DFT results

1. thorium telluride (Th<sub>3</sub>Te) (space group Pbcm, No. 57): GGA-PBEsol bulk elastic modulus 64 GPa
2. yttrium nickel phosphide (YNi<sub>4</sub>P<sub>4</sub>) (space group P4/mmm, No. 123), (001) surface, nonmagnetic calculation: r²SCAN work function 5.20 eV
3. YAuO3 (space group Pbcm): r²SCAN volume per atom 13.4 Å³ per atom
4. samarium ruthenium germanide (Sm<sub>3</sub>Ru<sub>4</sub>Ge<sub>13</sub>) (space group Pm-3n, No. 223): the Hubbard-I limit (on PBEsol, with multiplets scaled to measurement) f-ion valence in the Hubbard-I approximation 3, Hubbard-I excitation energy for fⁿ → fⁿ⁺¹ + valence-band hole 1.3 eV
5. lanthanum bismuth sulfide (La<sub>3</sub>BiS<sub>3</sub>) (space group P2<sub>1</sub>3, No. 198): r2SCAN+rVV10 net magnetization 0.00 Bohr magnetons per atom
6. intermetallic Y<sub>4</sub>Pd<sub>3</sub> (332) (space group I-43d, No. 220): r²SCAN surface energy 1.15 J m-2
7. barium platinum mercury silicide (BaPt<sub>8</sub>HgSi<sub>8</sub>) (space group P4/m, No. 83): r²SCAN volume per atom 18.1 Å³ per atom
8. cesium sodium telluride (CsNaTe) (space group P4/nmm, No. 129), (001) surface: r²SCAN semilocal ionization energy 2.99 eV, EA (semi-local DFT) 0.27 eV
9. Mn<sub>3</sub>(PO<sub>4</sub>)<sub>2</sub> (space group P2<sub>1</sub>/c, No. 14): r2SCAN+U calculated bandgap 3.62 eV
10. strontium gold tin selenide (SrAu<sub>2</sub>SnSe<sub>4</sub>) (space group I222, No. 23), (001) surface: band alignment (HSE06, as a correction to r2SCAN+rVV10) (remark: the crystal distorts in a learned potential) HSE06 limiting barrier height for carriers from CdTe -0.39 eV, HSE06 hole injection barrier from CdTe at the lowest-energy surface 0.07 eV, ΔE<sub>c</sub> relative to CdTe (HSE06, most stable surface) -0.39 eV
11. Mn5NiPd20I2 (space group P4mm): r²SCAN (remark: the magnetic order is undecided) net magnetization 0.28 Bohr magnetons per atom
12. intermetallic Pd<sub>6</sub>Au<sub>3</sub>In (space group R-3m, No. 166): r²SCAN net magnetization 0.00 Bohr magnetons per atom
13. Li<sub>2</sub>Te<sub>2</sub>O<sub>5</sub> (space group P2<sub>1</sub>, No. 4): r²SCAN calculated bandgap 2.50 eV
14. BP (space group P4<sub>2</sub>/mnm, No. 136): r2SCAN+rVV10 net magnetization 0.00 Bohr magnetons per atom
15. intermetallic Na<sub>2</sub>LiPd<sub>2</sub> (001) (space group I4/mmm, No. 139): r²SCAN surface energy 0.21 J m-2
16. ordered Mg<sub>0.5</sub>Zn<sub>1.5</sub>NbIr (110) (space group I-42d, No. 122): r²SCAN surface energy 1.97 J m-2
17. intermetallic TaRhPt (space group Pnma, No. 62): r²SCAN E<sub>f</sub> -0.65 eV per atom
18. La<sub>2</sub>CdAs<sub>2</sub>P<sub>2</sub> (space group P2<sub>1</sub>, No. 4): r²SCAN bulk elastic modulus 66 GPa
19. Sr4PtBO3N (space group P4/nmm), (111) surface: DFT-LDA surface energy 0.77 J m-2
20. thallium indium selenide (Tl<sub>2</sub>InSe<sub>3</sub>) (space group Ibam, No. 72): r2SCAN+rVV10 volume per atom 28.0 Å³ per atom
21. ZnAl<sub>31</sub>As<sub>31</sub>Po (space group R3m, No. 160): r2SCANh calculated bandgap 2.09 eV
22. Ca<sub>4</sub>SiTe<sub>2</sub> (space group I-42d, No. 122): r²SCAN rigidity modulus 24 GPa, Young's modulus (Y) 59 GPa
23. ScHf<sub>2</sub>ZrC<sub>2</sub>N<sub>2</sub> (001) (space group P2<sub>1</sub>/m, No. 11): RPBE (remark: on (001), next to N and Zr) activation barrier E<sub>a</sub> for dissociating gaseous H<sub>2</sub> on the surface, calculated with the RPBE functional 0.82 eV, RPBE transition-state energy for H<sub>2</sub> dissociation 0.82 eV, dissociative chemisorption energy of H<sub>2</sub> with fragments on neighbouring sites at the RPBE level 0.67 eV
24. ThPt3Be2 (space group P6/mmm): GGA-PBEsol ρ 15.25 g cm⁻³, formation energy ΔE<sub>cp</sub> relative to the most competing phases -7 meV per atom, electronic density of states at the Fermi level N(E<sub>F</sub>) 0.46 per eV per atom
25. scandium nickel boride (ScNiB<sub>4</sub>) (space group Pbam, No. 55): r²SCAN bulk elastic modulus 220 GPa
26. calcium lanthanum germanide (Ca<sub>5</sub>La<sub>5</sub>Ge<sub>6</sub>) (space group Amm2, No. 38): r²SCAN site magnetic moment (max.) 0.06 μ_B, saturation magnetization 0.03 T, absolute spin polarisation at the Fermi level 87 %
27. KB<sub>4</sub>CN<sub>3</sub> (0001) (space group P-6m2, No. 187): r²SCAN (remark: perhaps lowered by a distortion) surface energy 0.57 J m-2
28. Li<sub>2</sub>BeZnGa<sub>2</sub>As<sub>4</sub> (114) (space group P-4m2, No. 115): r2SCAN+rVV10 ionization potential 4.51 eV
29. molybdenum nickel gallium nitride (Mo<sub>6</sub>Ni<sub>3</sub>GaN<sub>2</sub>) (space group P2<sub>1</sub>, No. 4), neutral vacancy on the N sublattice, N-rich conditions: r²SCAN formation energy 1.89 eV
30. cesium zinc tin sulfide (Cs<sub>2</sub>Zn<sub>3</sub>Sn<sub>2</sub>S<sub>8</sub>) (space group C2, No. 5): derived from HSE06, and from the study of doping limits (r2SCAN, against HSE06's band edges) separation of the n-type and p-type Fermi-level pinning energies 0.28 eV
31. Cd<sub>3</sub>SnP<sub>2</sub>Se<sub>2</sub> (space group P-4m2, No. 115): r²SCAN rigidity modulus 21 GPa, Young's modulus (Y) 57 GPa
32. KBaZrTaO<sub>6</sub> (space group F-43m, No. 216): r²SCAN E<sub>b</sub> (hydrogenic donor) 3.3 meV, effective Bohr radius of a hydrogenic donor 32.2 Å, total (electronic + ionic) dielectric constant ε<sub>0</sub> for screening of a point charge 66.2